First-principles data

| formula | symmetry | system | measured | functional | remark | result |
|---|---|---|---|---|---|---|
| NiCo₂Ga₃ | P4/mmm | - | - | PBEsol | - | calculated electronic band gap 0.0 eV |
| cubic hafnium(IV) nitride | I4̄3d | +3% equibiaxial strain in (110) | unstrained Hf3N4 (I-43d): band gap = 1.8 eV (at an unstated temperature, by x-ray absorption and emission) | GW (G0W0 from PBEsol) | - | calculated Eg^dir 1.641 eV |
| C2MgN2Se2 | P21/c | - | - | HSE06+D3(BJ) | doubtful: it includes the strain energy of another functional's geometry | formation enthalpy 0.0 eV/atom |
| BaWO₃ | Pm3̄m | lattice fixed to that of SrWO₃ | - | r2SCAN | - | DOS near EF (about ±0.4 eV) 0.321 states/eV per atom |
| LaMn₂Si₂C | P4/mmm | ferromagnetic | - | TM | doubtful: it includes the strain energy of another functional's geometry | formation enthalpy -0.5 eV/atom |
| SrCo₂SiGe | I4mm | lattice fixed to that of SrRh₂SiGe | - | PBEsol+SOC | - | magnetization M 0.1 μB/atom |
| MnNi₇ | P6̄m2 | - | - | r2SCAN | - | average volume per atom 11 Å3/atom |
| TiTaWCo | F4̄3m | - | - | r2SCAN | - | bulk modulus B 219 GPa |
| aluminum titanate | Pnnm | - | Al2TiO5 (Cmcm): formation enthalpy = -2607 kJ/mol (298 K) | PBEsol | - | formation enthalpy -3.1 eV/atom |
| BiTlF6 | Fm-3m | +1.2% uniaxial strain along [001] | - | PBEsol | - | calculated electronic band gap 1.9 eV |
| Ga₄AlBN₆ | P3m1 | - | - | r2SCAN0 | - | average volume per atom 10 Å3/atom |
| LaPtGe | P6₃/mmc | - | - | PBEsol | - | average volume per atom 22 Å3/atom |
| Ta₂MoWCo₈ | P4̄m2 | - | - | HSE06 | doubtful: it includes the strain energy of another functional's geometry | formation enthalpy 0.5 eV/atom |
| LuNiIn₂ | Cmcm | - | - | PBEsol | - | formation enthalpy -0.4 eV/atom |
| Y₂Ni₄AlSi₃ | P4̄m2 | -1.6% equibiaxial strain in (001) | - | r2SCAN | - | total energy per atom referenced to zero strain 4.852 meV atom⁻¹; direction-averaged in-plane stress σip (positive for tension) -3.132 GPa |
| zinc-blende tantalum carbide | - | - | - | HSE06 | - | DOS near EF (about ±0.2 eV) 0.261 states/eV per atom; average vF 9.045 10⁵ m/s |